We ran r2SCAN on calcite-type AlBO₃ [R3̄c] and found that its volume per atom is 7.9 A^3/atom. Measurements on it find a volume of 7.91 Å³/atom (diffraction). When orthorhombic Al1 In2 N3 [Cmc2₁] is calculated with HSEsol, the volume per atom is 13.2 A^3/atom. When spinel CdCr₂S₄ is calculated with r2SCAN, the volume per atom is 19.4 A^3/atom. Experiment gives it a volume of 19.05 Å³/atom (diffraction). When cubic Ir1 Mo3 [Pm3̄n] is calculated with PBEsol, the volume per atom is 15.1 A^3/atom. We ran r2SCAN on cubic Ga1 N4 Zr3 [Pm3̄m] and found that its volume per atom is 11.8 A^3/atom. When orthorhombic ordered Zr₄.₅Ti₀.₅In [Pmmm] is calculated with r2SCAN, the volume per atom is 22.5 A^3/atom. When tetragonal Al1 Br4 Cu1 [P4̄2c] is calculated with r2SCAN, the volume per atom is 29.3 A^3/atom. Experiment gives it a volume of 29.04 Å³/atom (293 K, diffraction). We ran r2SCAN on orthorhombic Co1 O6 Y3 [Cmc2₁] and found that its volume per atom is 13.2 A^3/atom. We ran r2SCAN on orthorhombic Cu1 Sc1 Sr1 Te3 [Pnma] and found that its volume per atom is 28.1 A^3/atom. When rhombohedral Al1 Cd1 Sb1 Te1 [R3m] is calculated with HSE06, the volume per atom is 32.0 A^3/atom. When rhombohedral N5 Zr8 [R3̄m] is calculated with r2SCAN, the volume per atom is 15.0 A^3/atom. When monoclinic Hg2 Te3 Zn1 [Cc] is calculated with r²SCAN+rVV10, the volume per atom is 32.3 A^3/atom. We ran r2SCAN on cubic B12 Li1 Y1 [Fm3̄m] and found that its volume per atom is 9.9 A^3/atom. We ran r2SCAN on monoclinic Mg1 N6 Zr5 [C2/m] and found that its volume per atom is 11.8 A^3/atom. We ran r²SCAN+rVV10 on tetragonal Pb1 Pr2 S4 [I4̄2d] and found that its volume per atom is 23.6 A^3/atom. We ran r2SCAN on Mn2FeB2 [P4/mbm] and found that its volume per atom is 8.9 A^3/atom. When Sc2Si2O7 [P21/m] is calculated with r2SCAN, the volume per atom is 11.2 A^3/atom. Experimentally, Sc2Si2O7 (C2/m) has a volume of 11.47 Å³/atom (diffraction). When tetragonal Cu1 In1 Pt2 [P4/mmm] is calculated with r2SCAN, the volume per atom is 15.4 A^3/atom. We ran r2SCAN on Al2Ti7O15 [C2/m] and found that its volume per atom is 10.4 A^3/atom. As measured, Al2Ti7O15 (C2/m) has a volume of 10.13 Å³/atom (diffraction). We ran r2SCAN on PbZrO4 [P2/c] and found that its volume per atom is 13.1 A^3/atom. We ran r²SCAN+U on triclinic Cu9 O32 P8 [P1̄] and found that its volume per atom is 11.9 A^3/atom. We ran r²SCAN+U on monoclinic Cu1 Ge1 O3 [P2₁/c] and found that its volume per atom is 10.2 A^3/atom. In experiments on Cu1 Ge1 O3 (Pmma), the volume is 11.98 Å³/atom (diffraction). We ran r2SCAN on MgAuGa [P-62m] and found that its volume per atom is 17.7 A^3/atom. Experimentally, it has a volume of 17.62 Å³/atom (296 K, diffraction). We ran r2SCAN on cubic Fe [Im3̄m] (nonmagnetic calculation) and found that its volume per atom is 10.2 A^3/atom. In the lab, Fe (Im-3m) shows a volume of 11.76 Å³/atom (298 K, diffraction).